{"compound": "monoclinic Sb3AlNAs3", "space_group": "Cm", "system": "ε_biax = -3% in the (001) plane", "method": "LDA", "calculated band gap [eV]": 0.00}
{"compound": "ZnIn2O4", "space_group": "Cmcm", "method": "HISS", "calculated band gap [eV]": 3.48}
{"compound": "monoclinic Ge6SiC", "space_group": "Pm", "method": "r²SCAN", "calculated band gap [eV]": 0.00}
{"compound": "trigonal MgZn5O6", "space_group": "P3m1", "method": "evGW@r²SCAN", "calculated band gap [eV]": 3.71}
{"compound": "tetragonal LiFeBr4", "space_group": "I-4", "system": "same cell size and shape as LiFeCl4", "method": "r²SCAN", "calculated band gap [eV]": 1.38}
{"compound": "Cs2SiClBr5", "space_group": "I4mm", "method": "GGA-PBEsol", "calculated band gap [eV]": 1.80}
{"compound": "trigonal K6O2S", "space_group": "P-31m", "system": "pressure: 3 GPa", "method": "SCAN", "calculated band gap [eV]": 1.39}
{"compound": "orthorhombic Rh2Ru", "space_group": "Immm", "system": "same cell size and shape as Rh2Ni", "method": "r²SCAN", "calculated band gap [eV]": 0.00}
{"compound": "tetragonal La2TaVO8", "space_group": "I-4m2", "method": "vdW-DF-cx", "calculated band gap [eV]": 3.46}
{"compound": "full-Heusler VNi2Sn", "method": "HSE06", "calculated band gap [eV]": 0.00}
{"compound": "rhombohedral Ga5P4Sb", "space_group": "R3m", "system": "pressure: 3 GPa", "method": "GW (G0W0 from r²SCAN)", "remark": "doubtful", "calculated band gap [eV]": 0.74}
{"compound": "hexagonal SrAg4Zn", "space_group": "P-6m2", "method": "GGA-PBEsol", "calculated band gap [eV]": 0.00}
{"compound": "rhombohedral InGa4As3Sb2", "space_group": "R3m", "method": "r²SCAN", "calculated band gap [eV]": 0.00}
{"compound": "orthorhombic Pb4SeTe3", "space_group": "Cmmm", "method": "QSGW", "calculated band gap [eV]": 0.69}
{"compound": "tetragonal BeO", "space_group": "P4_2/mnm", "system": "ε_[100] = +3%, uniaxial", "method": "LDA", "calculated band gap [eV]": 7.26, "experiment": "unstrained BeO (wurtzite, P63mc): band gap = 10.6 eV"}
{"compound": "Hf2ZrTiSe8", "space_group": "P3m1", "method": "HISS+SOC", "calculated band gap [eV]": 0.86}